DFT results

MgScAlO4 in #160 was studied in r2SCAN, where its incompressibility equals 180 GPa. Experiment gives MgScAlO4 (rhombohedral YbFe2O4-type layered, R-3m) a bulk modulus of 143 GPa (300 K, high-pressure synchrotron powder XRD).
YS2 in C2/m was studied in DD-r2SCANH with spin-orbit coupling, where its theoretical bandgap equals 3.21 eV.
Within r2SCAN, Ca7Bi3N2 in #65 is found to have a formation energy from the elements of -1.10 eV/atom.
Within r2SCAN+rVV10, TiTa3O6 in #148 is found to have a rigidity modulus of 84 GPa and an E of 216 GPa.